When AgCu4NiSn2 (Pm) (+2% biaxial strain parallel to (010)) is calculated with r²SCAN+rVV10, the DOS near EF (about ±0.2 eV) is 0.379 states/eV per atom.

When CaRuNi3O8 (R-3m) (with the lattice vectors of BaRuNi3O8) is calculated with r2SCAN, the maximum local spin moment is 1.957 μ_B.

We ran rev-vdW-DF2 on AgNCO (Cmcm) (under an applied pressure of 4 GPa) and found that its calculated E_gap is 1.53 eV. In experiments on AgNCO (Cmcm) at ambient pressure, the optical gap is 4.0 eV (optical).

We ran HSE03 on Ca2CeIr (Cmcm) and found that its calculated E_gap is 0.00 eV.

We ran r2SCAN on TiMn4Al (F-43m) (-3% biaxial strain parallel to (111)) and found that its optical reflectivity at a wavelength of 589 nm is 68.02 %, its n at 589 nm is 3.555, its 589 nm extinction coefficient is 4.871, its n at 193 nm is 0.964 and its 193 nm extinction coefficient is 2.598.

We ran HSE06 on SnS2O8 (C2/m) (at 3 GPa) and found that its calculated direct band gap is 4.820 eV and its mh* (harmonic average over directions) is 3.739 m_0.

We ran LDA on AsN9 (R-3) (with the lattice vectors of SbN9) and found that its mh* (harmonic average over directions) is 2.522 m_0.

We ran r2SCAN on Ni2BiCuIn8 (P422) and found that its volume per atom is 21.6 A^3/atom.

When C5H5BO4 (P21/c) is calculated with r²SCAN+D3(BJ)-ATM (remark: doubtful), the average electron effective mass is 5.99 m_0.

When Sc2GeO5 (C2/c) (uniaxial [010] strain of +1%) is calculated with AM05 (remark: doubtful), the mh* (harmonic average over directions) is 2.718 m_0.

We ran r²SCAN+D3(BJ) on Hf3Ti2Se9Te (P3m1) and found that its length of lattice vector a is 3.693 Å, its unit-cell edge length c is 30.98 Å, its theoretical density is 6.669 g/cm³, its mean nearest-neighbor separation is 2.631 Å, its shortest bond length from Te to its first coordination sphere is 2.793 Å and its longest center-to-vertex distance in the Te coordination polyhedron is 2.793 Å.

We ran r2SCAN on Fe2CoB2 (P4/mbm) and found that its DOS near EF (about ±0.2 eV) is 0.484 states/eV per atom, its spin polarisation of the electronic states near the Fermi level is -45.52 % and its maximum local spin moment is 2.426 μ_B.

We ran r2SCAN on HfCoSi (Pnma) (-1.2% biaxial strain parallel to (001)) and found that its DOS near EF (about ±0.4 eV) is 0.640 states/eV per atom, its energy difference ΔE with respect to the unstrained lattice is 4.301 meV/atom and its mean in-plane stress σ∥ (positive = tensile) is -3.932 GPa.

When ordered Mg0.5Zn0.5S (Cc) is calculated with HSEsol (remark: doubtful: it includes the strain energy of another functional's geometry), the ΔE relative to the Cm configuration is 0.034 meV/atom.

When Ti2MnRh2PdGa2 (P-4m2) is calculated with PBEsol, the DOS near EF (about ±0.2 eV) is 0.340 states/eV per atom, the arithmetic mean of the Voigt and Reuss shear moduli is 82.11 GPa, the VRH-averaged elastic modulus E is 217.7 GPa, the elastic stiffness constant C11 is 328.1 GPa, the elastic stiffness constant C12 is 120.6 GPa and the elastic stiffness constant C13 is 178.4 GPa.

When NaMg2InSe4 (Aem2) is calculated with r2SCAN, the heat of formation is -1.20 eV per atom.

When SrCa3MgIn3 (R-3m) (R-3m configuration, 25% heteroatomic pairs) is calculated with HSE06 (remark: doubtful: it includes the strain energy of another functional's geometry), the energy measured from that of the R3m ordering with an unlike-pair fraction of 50% is 1.163 meV/atom.

We ran r²SCAN+D3(BJ) on TiO3 (Cmcm) and found that its heat of formation is -2.36 eV per atom.

When C5N4 (R3c) is calculated with PET-OMat-S+D3(BJ) (machine-learned potential), the volume per atom is 14.6 A^3/atom.

We ran EV93 on K2BaMnV2O8 (P-3m1) (-2% biaxial strain parallel to (11-20)) and found that its magnetic moment per atom is 0.36 μB/atom.

We ran HSE06 on Ag3Bi2 (C2/m) and found that its heat of formation is 0.11 eV per atom.

When LaLuSi2 (Amm2) is calculated with MS-B86bl (remark: doubtful: it includes the strain energy of another functional's geometry), the heat of formation is -0.68 eV per atom.

We ran N12 on wurtzite zinc telluride (P63mc) (-0.8% biaxial strain parallel to (10-10)) and found that its mh* (harmonic average over directions) is 0.256 m_0, its energy difference ΔE with respect to the unstrained lattice is 0.903 meV/atom and its mean in-plane stress σ∥ (positive = tensile) is -0.762 GPa. In the lab, unstrained ZnTe (zincblende, F-43m) shows a hole mass of 0.65 m_e.

When CdGd3O (R-3m) is calculated with r2SCAN, the magnetic moment per atom is 0.00 μB/atom.

We ran HSE06 on Cr2VNb2N5 (P-1) (P-1 atomic arrangement) (remark: doubtful: it includes the strain energy of another functional's geometry) and found that its heat of formation is -0.98 eV per atom.

We ran r2SCAN on Y4CuAuZn2 (Pmm2) and found that its heat of formation is -0.51 eV per atom.

We ran r²SCAN+rVV10 on WPt2Co (Cmcm) (under an applied pressure of 2 GPa) and found that its DOS near EF (about ±0.2 eV) is 0.829 states/eV per atom, its spin polarisation of the electronic states near the Fermi level is -10.31 % and its maximum local spin moment is 1.794 μ_B.

When antiperovskite Sc3InN (Pm-3m) is calculated with r2SCAN, the DOS near EF (about ±0.2 eV) is 0.475 states/eV per atom, the arithmetic mean of the Voigt and Reuss shear moduli is 89.45 GPa, the VRH-averaged elastic modulus E is 212.4 GPa, the elastic stiffness constant C11 is 227.5 GPa, the elastic stiffness constant C12 is 56.16 GPa and the elastic stiffness constant C44 is 92.06 GPa.

We ran r2SCAN on Al3B3N3SbP2 (P31m) and found that its threshold energy for strong absorption (10 per micrometer) is 2.842 eV, its optical reflectivity at a wavelength of 589 nm is 25.98 %, its n at 589 nm is 3.077, its 589 nm extinction coefficient is 0.078, its n at 193 nm is 2.539 and its 193 nm extinction coefficient is 1.457.

When MgTa2B6 (P6/mmm) is calculated with PET-OMat-S (machine-learned potential) (remark: without LO-TO splitting), the highest-frequency Γ mode without LO–TO splitting is 862 cm-1.

When Ti2BN (Cmcm) (uniaxial [010] strain of +3%) is calculated with r2SCAN, the longest center-to-vertex distance in the Ti coordination polyhedron is 2.162 Å and the mean transverse normal strain is -0.740 %.

When SrCaWO5 (P1) is calculated with PET-OMat-S (machine-learned potential), the volume per atom is 16.5 A^3/atom.